Simulation summary

| Formula | Space group | Case | Method | Computed smallest direct gap [eV] | lab value |
|---|---|---|---|---|---|
| tetragonal potassium lanthanum titanium oxide KLaTiO₄ | P4/nmm | - | hybrid DFT (HSE06) | 4.159 | band gap 4.09 eV (powder) |
| rutile zinc fluoride | - | under 2.5 GPa | GW (G₀W₀@PBEsol) | 7.173 | ZnF2 (P42/mnm) at ambient pressure: band gap 7.0 eV |